Calculated properties

high-temperature hexagonal barium aluminum oxide (-1.2% strain applied along the [0001] axis) was studied in DFT (r2SCAN), where its volume equals 14.8 Å3/atom. Experiment gives unstrained BaAl2O4 (P6322) a volume of 14.88 Å³/atom (diffraction).
gallium antimonate (Pnc2) was studied in DD-r2SCANH, where its computed E$_g$ (direct) equals 3.999 eV.
In$_7$P$_4$Sb$_3$ (R3m) was studied in DFT (PBEsol), where its formation energy from the elements equals -0.09 eV/atom.
Within r2SCAN-L, AlInBi4Se8 (P2/m) (+2% uniaxial strain along [100], other dimensions held) is found to have a density of states within about 0.4 eV of the Fermi energy of 0.380 states/eV per atom.
Hf$_3$ZrO$_8$ (P-4m2) was studied in DFT (r2SCAN), where its volume equals 11.0 Å3/atom.
Co$_6$Fe$_3$Al$_2$In (Immm) was studied in DFT (r2SCAN), where its magnetic moment per atom equals 1.29 Bohr magnetons per atom.
CoNi$_3$Cu$_4$ (R3m) was studied in EAM (force field), where its volume equals 11.4 Å3/atom.
SiSn (Cm) (-1.5% (001) biaxial strain, out-of-plane dimension fixed) was studied in DFT (r2SCAN), where its average nearest-neighbor distance equals 2.477 Å, its shortest bond length from Sn to its first coordination sphere equals 2.499 Å and its longest Sn–neighbour distance in the first coordination sphere equals 2.793 Å.
Within rVV10, CuFePb (P4/nmm) is found to have a magnetic moment per atom of 0.79 Bohr magnetons per atom.
PtCo3Ga4 (R3) (spins ferromagnetic) was studied in SOGGA (remark: doubtful: it includes the strain energy of another functional's geometry), where its formation energy from the elements equals -0.36 eV/atom.
calcium indium oxide (I4/mmm) was studied in TASK, where its computed electronic band gap equals 1.69 eV. In the lab, CaIn2O4 (orthorhombic, Pnma) shows a band gap of 3.88 eV (powder, diffuse reflectance).
MoCr$_4$Al (F-43m) (+0.75% strain applied along the [110] axis) was studied in hybrid DFT (HSE06), where its computed electronic band gap equals 0.00 eV.